Simulation summary

| Formula | Symmetry | System | Functional | Remark | Result | measured |
|---|---|---|---|---|---|---|
| TiCo2Al | P4/mmm | - | DFT (PBEsol) | - | net spin moment 0.19 μB per atom | TiCo2Al (L2_1 Heusler, Fm-3m): saturation moment per atom 0.185 μB |
| Zn2Sc3AlO8 | R-3m | - | DFT (PBEsol) | - | V/N 11.2 Å^3/atom | - |
| LaO (lanthanum monoxide) | Fm-3m | keeping the SmO lattice | DFT (PBEsol) | - | theoretical bandgap energy 0.00 eV | unstrained LaO (NaCl type, Fm-3m): band gap 0 eV (metallic, no gap) |
| Zn2SSe | Cm | - | Stillinger-Weber (force field) | - | Hill shear modulus 33.17 GPa; Hill-averaged Young's modulus 87.60 GPa | - |
| GeSi3O8 | Fmm2 | - | DFT (PBEsol) | doubtful | orientationally averaged effective hole mass (harmonic average) 1.621 m0 | - |
| NiRhZnSi | F-43m | at 6 GPa | PET-OMat-S (machine-learned potential) | - | V/N 12.3 Å^3/atom | - |
| GaPO4 | C2221 | +0.8% uniaxial strain along [010] | DFT (PBE) | - | theoretical bandgap energy 4.60 eV | unstrained GaPO4 (P3121): band gap 7.1 eV |
| Pb4TeSeS2 | Fmm2 | - | SevenNet-0 (machine-learned potential) | - | E_form -0.38 eV per atom | - |